Simulation summary

We ran revTPSS on hexagonal scandium silicide (Sc₅Si₃) [P6₃/mcm] and found that its lattice constant a is 7.859 angstrom and its unit-cell parameter c is 5.773 angstrom. As measured, it has a = 7.861, c = 5.812 Å (Mn5Si3 type).
We ran vdW-DF-cx on pyrite-type platinum diantimonide and found that its lattice constant a is 6.482 angstrom. Experimentally, it has a = 6.428 Å.
When MnP-type nickel monosilicide is calculated with DFT (PBE), the lattice constant a is 5.181 angstrom, the lattice parameter b is 3.364 angstrom and the unit-cell parameter c is 5.614 angstrom. Measurements on it find a = 5.175, b = 3.332, c = 5.609 Å (diffraction, on the paper's own axes).
When B19 TiPt [Pmma] is calculated with BLYP, the lattice constant a is 4.711 angstrom, the lattice parameter b is 2.811 angstrom and the unit-cell parameter c is 4.955 angstrom. Measurements on it find a = 4.55 Å (powder, X-ray diffraction, on the paper's own axes).
When gamma-germanium nitride [Fd-3m] is calculated with r2SCAN meta-GGA, the lattice constant a is 8.248 angstrom. Experiment gives it a = 8.213 Å (γ, spinel).
We ran HSE06 hybrid DFT on sanbornite (barium disilicate) and found that its lattice constant a is 13.564 angstrom, its lattice parameter b is 7.717 angstrom and its unit-cell parameter c is 4.666 angstrom. Experimentally, it has a = 13.512, b = 7.69, c = 4.634 Å (diffraction, on the paper's own axes).
When chalcopyrite silver aluminum telluride is calculated with MS2, the lattice constant a is 6.295 angstrom and the unit-cell parameter c is 12.080 angstrom. Measurements on AgAlTe2 (I-42d) find a = 6.309, c = 11.85 Å (chalcopyrite, 298 K).
We ran B3LYP on chalcopyrite magnesium silicon phosphide and found that its lattice constant a is 5.731 angstrom and its unit-cell parameter c is 10.404 angstrom. Experimentally, MgSiP2 (I-42d) has a = 5.718 Å (chalcopyrite, 298 K).
We ran r²SCAN0 on zircon gadolinium vanadate and found that its lattice constant a is 7.187 angstrom and its unit-cell parameter c is 6.314 angstrom. Measurements on it find a = 7.18, c = 6.33 Å (powder XRD).
When Nb2CAs MAX phase [P63/mmc] is calculated with HSE06+D3, the lattice constant a is 3.267 angstrom and the unit-cell parameter c is 11.744 angstrom. Measurements on it find a = 3.31, c = 11.9 Å (MAX phase).
We ran r2SCAN meta-GGA on orthorhombic lanthanum nickel boride (LaNi₁₂B₆) [Cmc2₁] and found that its lattice constant a is 9.538 angstrom, its lattice parameter b is 7.349 angstrom and its unit-cell parameter c is 11.002 angstrom. When it is measured, a = 9.598, b = 7.414, c = 11.075 Å (diffraction, on the paper's own axes).
When orthorhombic GaGd₄S₉Sb [Aea2] is calculated with DFT (PBEsol), the lattice constant a is 13.439 angstrom, the lattice parameter b is 13.708 angstrom and the unit-cell parameter c is 14.017 angstrom. As measured, GaGd4S9Sb (Aea2) has a = 13.573, b = 13.896, c = 14.098 Å (293 K, diffraction, on the paper's own axes).
We ran r²SCAN+D4 on gadolinium aluminate perovskite and found that its lattice constant a is 5.292 angstrom, its lattice parameter b is 7.426 angstrom and its unit-cell parameter c is 5.236 angstrom. In experiments on it, a = 5.29, b = 7.44, c = 5.25 Å (powder XRD, on the paper's own axes).
We ran HSE06 hybrid DFT on orthorhombic tungsten ditelluride [Pmn2₁] and found that its lattice constant a is 3.461 angstrom, its lattice parameter b is 6.289 angstrom and its unit-cell parameter c is 15.799 angstrom. In experiments on it, a = 3.496, b = 6.282, c = 14.073 Å (orthorhombic Td, earlier experimental lattice parameter, on the paper's own axes).
When tetragonal diplatinum silicide is calculated with r²SCAN0, the lattice constant a is 3.932 angstrom and the unit-cell parameter c is 5.858 angstrom. Experiment gives it a = 3.933, c = 5.91 Å (α, ZrH2 type, at 34 at.% Si).
When yttrium gallium garnet (Y₃Ga₅O₁₂) is calculated with r²SCAN+D4, the lattice constant a is 12.250 angstrom. Measurements on Y3Ga5O12 (Ia-3d) find a = 12.27 Å (garnet).
We ran HSE06+D3 on hexagonal chromium monohydride [P6₃/mmc] and found that its lattice constant a is 2.874 angstrom and its unit-cell parameter c is 4.640 angstrom. In the lab, it shows a = 2.719, c = 4.433 Å (powder, 8 K, neutron diffraction).
We ran DFT-LDA on β-gallium(III) selenide and found that its lattice constant a is 6.574 angstrom, its lattice parameter b is 11.496 angstrom, its unit-cell parameter c is 6.573 angstrom and its β angle is 108.98 degrees. In experiments on Ga2Se3 (Cc), a = 6.66 Å (diffraction structure determination, on the paper's own axes).
When willemite-type zinc germanate is calculated with vdW-DF3-opt2, the lattice constant a is 14.319 angstrom and the unit-cell parameter c is 9.571 angstrom. Experiment gives Zn2GeO4 (R-3) a = 14.27, c = 9.581 Å (diffraction).
We ran r2SCAN meta-GGA on orthorhombic Sb2Se3 [Pnma] and found that its lattice constant a is 12.438 angstrom and its unit-cell parameter c is 11.764 angstrom. In experiments on it, a = 11.77, b = 3.962, c = 11.62 Å (diffraction, on the paper's own axes).
When KInS2 [C2/c] is calculated with SCAN, the lattice constant a is 11.041 angstrom, the lattice parameter b is 11.041 angstrom, the unit-cell parameter c is 14.991 angstrom and the β angle is 100.65 degrees.
We ran revTPSS on δ-NbNi₃ and found that its lattice constant a is 4.191 angstrom, its lattice parameter b is 5.048 angstrom and its unit-cell parameter c is 4.500 angstrom. Measurements on NbNi3 (Pmmn) find a = 4.25, b = 5.11, c = 4.54 Å (diffraction, on the paper's own axes).
We ran DFT-LDA on Na2O2 [P-62m] and found that its lattice constant a is 6.057 angstrom and its unit-cell parameter c is 4.328 angstrom. Experimentally, Na2O2 (P-62m) has a = 6.22, c = 4.47 Å.
When A15 niobium-germanium [Pm-3n] is calculated with HSE06 hybrid DFT, the lattice constant a is 5.129 angstrom. In experiments on it, a = 5.17 Å (A15, prepared from the melt, probably Ge-deficient).
When AsCV₂ MAX phase is calculated with MS2, the lattice constant a is 3.089 angstrom and the unit-cell parameter c is 11.246 angstrom. Experimentally, it has a = 3.11, c = 11.3 Å (MAX phase).
We ran RPBE on monoclinic K₆P₅S₂₀Yb₃ [C2/c] and found that its lattice constant a is 28.394 angstrom, its lattice parameter b is 13.208 angstrom, its unit-cell parameter c is 26.388 angstrom and its β angle is 118.21 degrees.
When β-gallium oxide [C2/m] is calculated with revPBE+D3, the lattice constant a is 12.353 angstrom, the lattice parameter b is 3.068 angstrom, the unit-cell parameter c is 5.855 angstrom and the β angle is 103.68 degrees. Experiment gives it a = 4.982, c = 13.433 Å (298 K, on the paper's own axes).
We ran optB88-vdW on titanium tin carbide MAX phase and found that its lattice constant a is 3.176 angstrom and its unit-cell parameter c is 13.715 angstrom. Experimentally, it has a = 3.163, c = 13.679 Å (211 MAX phase).
We ran DFT (PBEsol) on SeO2 [P42/mbc] and found that its lattice constant a is 8.353 angstrom and its unit-cell parameter c is 5.081 angstrom. Measurements on it find a = 8.353, c = 5.051 Å (tetragonal).
When BiCu3O2(SeO3)2Cl [Pmmn] is calculated with HSE06+D3, the lattice constant a is 6.313 angstrom, the lattice parameter b is 9.576 angstrom and the unit-cell parameter c is 7.162 angstrom. As measured, it has a = 6.354, b = 9.63, c = 7.22 Å (diffraction, on the paper's own axes).
We ran rVV10 on B1 lutetium nitride and found that its lattice constant a is 4.792 angstrom. Experiment gives LuN (Fm-3m) a = 4.76 Å.
When monoclinic cesium indium telluride (CsInTe₂) [C2/c] is calculated with r²SCAN0, the lattice constant a is 12.499 angstrom, the lattice parameter b is 12.500 angstrom, the unit-cell parameter c is 18.224 angstrom and the β angle is 99.86 degrees.